As measured, SnO2 (P42/mnm) has a band gap of 3.7 eV (n-type). When rutile SnO₂ (P4₂/mnm) (start: HSE06) is calculated with G0W0@HSE06, the minimum direct energy gap Eg from HSE06-based G₀W₀ is 3.92 eV and the smallest vertical gap relative to the band gap Eg, both from HSE06-based G₀W₀ is 0.00 eV.

When the (100) face of Ag₂CdGeTe₂Se₂ (C2) is calculated with r²SCAN (remark: on (100), next to Ag and Se), the kinetic barrier to dissociative adsorption of H₂ gas with the r2SCAN meta-GGA is 1.637 eV, the r2SCAN energy of H₂ fragments coadsorbed on neighboring sites is 1.49 eV and the r2SCAN transition-state energy for H₂ dissociation is 1.64 eV.

When Al4B6O15 (R3) is calculated with HSE06, the cell volume per atom is 10 Å3/atom.

When VP2O7 (C2/c) is calculated with r2SCAN+U, the ρ is 3.09 g/cm³ and the E_compound − E_competing phases is 20 meV/atom.

When CrTeSe₄ (P2/m) is calculated with r2SCAN+rVV10, the interlayer sliding barrier is 2.11 meV Å⁻² and the interlayer sliding barrier (at the harder gap if there are two) is 2.11 meV Å⁻².

We ran r²SCAN on SrCdHf₇O₁₆ (R3) and found that its shear modulus is 90 GPa and its tensile modulus is 233 GPa.

We ran r²SCAN on Pa₁₅TaN₁₆ (Im3̄m) (treated as non-magnetic) and found that its heat of formation is -1.7 eV/atom.

Experiment gives Eu3Bi2S4F4 (I4/mmm) a saturation moment per atom of 1.291 μB (polycrystal, saturation value of a Brillouin fit to M(H) at 5 K). When Eu3Bi2S4F4 (I4/mmm) is calculated with r2SCAN+rVV10 (remark: the magnetic order is undecided), the total magnetic moment per atom is 1.6 Bohr magnetons per atom.